crystal  space group  case  functional  remark  result  experiment
scandium aluminum oxide (Sc3AlO6)  R3  -  HSE06  -  theoretical minimum direct band gap 6.462 eV  -
TiHf2NbO8  C2/m  -  BLYP  doubtful  density of states within about 0.4 eV of the Fermi energy 0.308 states/eV per atom; spin polarization near the Fermi level 54.16 %  -
PtNi5Ge2Si4  Pm  -  SCAN  -  density of states within about 0.4 eV of the Fermi energy 0.263 states/eV per atom  -
BaSrHfTiO6  P4/nmm  biaxially strained by -0.75% in the (001) plane  PBEsol  doubtful  electron band mass 0.63 m_e  -
ZrSiO4  P-4m2  -  MACE-MPA-0+D3(BJ) (machine-learned potential)  -  mean atomic volume 10 Å³/atom  ZrSiO4 (I41/amd): volume = 10.97 Å³/atom (diffraction)
lead niobium tin oxide (Pb2NbSnO6)  P4/mmm  -  PBE  -  formation enthalpy -1.7 eV per atom  -
SnSSe  Cc  -  PBE+D3(BJ)  doubtful  mean clamped-ion dielectric constant 7.528; zero-frequency electronic refractive index (directional average) 2.744  -
manganese nickel zinc telluride (MnNiZn2Te4)  Pmm2  biaxially strained by -1% in the (001) plane  PBE  doubtful  mean atomic volume 28 Å³/atom  -
cobalt zinc oxide (CoZnO2)  P3m1  -  PW91  not the ground state; doubtful  density of states within about 0.2 eV of the Fermi energy 0.126 states/eV per atom; spin polarization near the Fermi level -87.86 %  -
zirconium tin nitride (Zr5SnN6)  C2/m  -  PET-OMat-S (machine-learned potential)  without LO-TO splitting  highest phonon wavenumber at q = 0 (without LO–TO splitting) 461 cm-1  -
Ge2ZrHfO6  P4/mmm  -  PBEsol  doubtful  m_h* (harmonic average over directions) 1.628 m_e  -
ordered Sn0.5Ge0.5Te  -  nanosheet, +2% in-plane biaxial strain  PBEsol  doubtful  CBM depth below vacuum 3.4 eV  -
MgPbSSe  R3m  -  HSE06@PBE  -  theoretical band gap E_g 1.3 eV  -
Au-Ni-Sn compound AuNi3Sn4  Pmma  -  vdW-DF-cx  -  formation enthalpy -0.2 eV per atom  -
BaHfTi2O7  Imma  at 12 GPa  r2SCAN  -  longest Ti–neighbour distance in the first coordination sphere 2.002 angstrom; change in cell volume -5.794 %  -
La-Ag compound LaAg  Pm-3m  -  vdW-DF-C09  -  density of states within about 0.2 eV of the Fermi energy 1.062 states/eV per atom; mean carrier speed at the Fermi energy 4.806 10⁵ m/s  -
zinc-blende CuCl  F-43m  +3% uniaxial strain along [110]  PET-OMAD-S+D3(BJ) (machine-learned potential)  -  mean atomic volume 18 Å³/atom  unstrained CuCl (F-43m): volume = 19.90 Å³/atom (diffraction)
manganese bismuth selenide (MnBi2Se4)  R-3m  -  vdW-DF2  -  mean atomic volume 30 Å³/atom  -
CdCl2-type NiCl2  -  (0001) biaxial strain, ε_∥ = -3%, ε_⊥ = 0  PBE+D3(BJ)  -  lowest zone-center optical phonon frequency (negative if imaginary) 174.8 cm-1  -
mercury telluride (HgTe)  P3221  -  PBEsol  -  length of lattice vector a 4.517 angstrom; lattice constant c 10.17 angstrom; ρ_calc 9.104 g/cm3; mean nearest-neighbor separation 2.743 angstrom; shortest interatomic distance involving Hg 2.743 angstrom  HgTe (F-43m): density = 8.17 g/cm³
tetragonal SnO  -  -  LDA  -  density of states within about 0.2 eV of the Fermi energy 0.053 states/eV per atom; energy difference ΔE with respect to the Cmc21 phase -145.1 meV/atom  -
TaSi4C5  P3m1  -  PBE  -  density of states within about 0.2 eV of the Fermi energy 0.267 states/eV per atom  -
lithium cobalt fluoride (LiCoF4)  P21/c  -  PBE  not the ground state  length of lattice vector a 5.529 angstrom; cell parameter along the b axis 4.785 angstrom; lattice constant c 5.636 angstrom; ρ_calc 3.472 g/cm3; mean nearest-neighbor separation 1.927 angstrom; lattice parameter β (conventional cell) 114.5 deg  a = 5.435, b = 4.653, c = 5.539 Å (170 K, neutron powder diffraction, on the paper's own axes)
AlB2N3  C2/m  at 1 GPa  HSE06@PBE  -  theoretical band gap E_g 4.4 eV  -
ordered In0.5Ga0.5N  Cm  -  HSE06@PBE  -  theoretical minimum direct band gap 1.499 eV  In0.5Ga0.5N (alloy, wurtzite, P63mc): band gap = 1.75 eV (film, 295 K, optical absorption)
ZrTi3O8  Cm  at 20 GPa  PBE  doubtful  electron band mass 2.19 m_e  -
Rb4AgFeF8  C2/m  -  PBEsol  not the ground state; doubtful  d_min(Fe–first shell) 1.908 angstrom  -
SnGe4S2Se3  R3m  biaxially strained by +2% in the (10-10) plane  PET-OMat-S (machine-learned potential)  -  E_strain 2.877 meV/atom; avg. in-plane stress (+ = tension) 0.947 GPa  -
Zr-V-W-Mo compound Zr2V3W4Mo  Cmm2  uniaxial strain ε = +1% along [010]  MACE-MPA-0 (machine-learned potential)  -  mean atomic volume 17 Å³/atom  -
Sr-Zn-Bi compound Sr2ZnBi2  Ibam  uniaxial strain ε = +2.4% along [001]  r2SCAN  -  mean atomic volume 34 Å³/atom  -
GeSi2O6  C2  biaxially strained by +3.6% in the (010) plane  PBE  -  longest Si–neighbour distance in the first coordination sphere 1.650 angstrom; out-of-plane strain normal to (010) -0.934 %  -
β-Si3N4  -  -  PBEsol  -  theoretical band gap E_g 4.0 eV  Si3N4 (amorphous): band gap = 5.0 eV (approximate value)